First-principles data

crystal & space group & system & theory & remark & result & measured \\
\hline
monoclinic ReSnSe$_{4}$ & P2/m & - & PBE & - & net magnetic moment μ 0.15 μ_B/atom & - \\
orthorhombic SnFeF$_{4}$ & Cmmm & - & PBE & - & net magnetic moment μ 0.67 μ_B/atom & - \\
monoclinic VWO$_{4}$ & P2$_{1}$/c & - & LDA & - & D(E) averaged from about 0.4 eV below to about 0.4 eV above E$_{F}$ 0.612 states/eV per atom; electron spin polarization in an energy window around E$_{F}$ 22.74 %; maximum atom-resolved spin moment 1.364 μB & - \\
sinoite (disilicon dinitride oxide) & - & +2% uniaxial strain along [001], other dimensions held & PBEsol & - & hole conductivity effective mass (directional harmonic mean) 2.185 m0; E(ε) − E(0) 4.417 meV atom⁻¹; uniaxial stress (+ tensile, − compressive) 6.170 GPa & - \\
trigonal SnHfS$_{4}$ & P$\bar{3}$m1 & - & PBE+D3(BJ) & - & unit cell dimension a 3.635 angstrom; cell length c 11.59 angstrom; crystallographic density D$_{x}$ 5.329 g/cm3; ⟨d$_{NN}$⟩ 2.560 angstrom & - \\
trigonal Gd$_{2}$CF$_{2}$ & P$\bar{3}$m1 & - & WC & - & maximum atom-resolved spin moment 6.914 μB & - \\
orthorhombic ZnCd$_{4}$Te$_{5}$ & Imm2 & - & Stillinger-Weber (force field) & - & average volume per atom 32.8 Å³/atom & - \\
hexagonal silicon carbide & P6$_{3}$/mmc & - & LDA & - & average volume per atom 14.1 Å³/atom & SiC (R3m): volume 10.33 Å³/atom (diffraction) \\
orthorhombic Ni$_{5}$LiF$_{12}$ & Cmmm & - & PBE+U & - & average volume per atom 11.1 Å³/atom & - \\
LaLuSc2O6 & P-3m1 & +1% biaxial strain in the (0001) plane, other dimensions held & CHGNet 0.3.0 (machine-learned potential) & - & E(ε) − E(0) 3.031 meV atom⁻¹; average in-plane stress (σ$_{xx}$ + σ$_{yy}$)/2 (tensile > 0) 3.296 GPa & - \\
tetragonal calcium zirconate & P4mm & - & MACE-MPA-0 (machine-learned potential) & doubtful: it relaxed to a cell whose proportions differ from the given one's by over 8%; without LO-TO splitting & highest phonon wavenumber at q = 0 (without LO–TO splitting) 614 cm^-1 & - \\
trigonal In$_{4}$Se$_{3}$S & P$\bar{3}$m1 & P-3m1 order with 17% unlike pairs & rev-vdW-DF2 & - & average volume per atom 29.2 Å³/atom & - \\
cubic GaCuSi & P$\bar{4}$3m & - & PBE & - & formation energy from the elements 0.09 eV/atom & - \\
monoclinic Pb$_{2}$GeSiO$_{8}$ & Pm & - & MACE-MPA-0 (machine-learned potential) & - & average volume per atom 11.7 Å³/atom & - \\
YPtBi & F-43m & - & MACE-MPA-0 (machine-learned potential) & - & B$_{0}$ 86 GPa & - \\
rhombohedral Al$_{2}$Cu$_{5}$Ag & R$\bar{3}$m & - & PET-OMAD-S (machine-learned potential) & - & average volume per atom 12.7 Å³/atom & - \\
rosiaite (lead metaantimonate) & - & - & rev-vdW-DF2 & - & average volume per atom 15.5 Å³/atom & volume 14.54 Å³/atom (diffraction) \\
rhombohedral rubidium germanium iodide & R3m & - & PET-OMat-S (machine-learned potential) & - & average volume per atom 46.4 Å³/atom & RbGeI3 (Pm-3m): volume 43.07 Å³/atom (diffraction) \\
arsenic telluride & - & 2D slab, -0.75% uniaxial strain along a shortest lattice vector & PBEsol & - & in-plane transverse strain 0.451 % & - \\
hexagonal In$_{2}$SrSbP & P6$_{3}$mc & on the lattice of CaIn2SbP & LAK & - & calculated lowest direct band-gap energy E$_{dir}$ 0.505 eV & - \\
orthorhombic NiPtCoFe & Pmmm & +2% uniaxial strain along [010] & PBEsol & - & distance from Co to its farthest first-shell neighbor 2.596 angstrom; ⟨ε$_{⊥}$⟩ -0.731 % & - \\
Ni3Sn2Sb2 & C2/m & +2% biaxial strain in the (001) plane & r2SCAN & - & D(E) averaged from about 0.2 eV below to about 0.2 eV above E$_{F}$ 0.416 states/eV per atom; E(ε) − E(0) 7.360 meV atom⁻¹; average in-plane stress (σ$_{xx}$ + σ$_{yy}$)/2 (tensile > 0) 3.143 GPa & - \\
cubic Ti$_{2}$Ni & Fm$\bar{3}$m & - & PBEsol & - & D(E) averaged from about 0.2 eV below to about 0.2 eV above E$_{F}$ 1.767 states/eV per atom & - \\
monoclinic zirconium molybdate & C2/c & -3% biaxial strain in the (010) plane & PBE & - & hole conductivity effective mass (directional harmonic mean) 1.886 m0; average in-plane stress (σ$_{xx}$ + σ$_{yy}$)/2 (tensile > 0) -3.997 GPa & - \\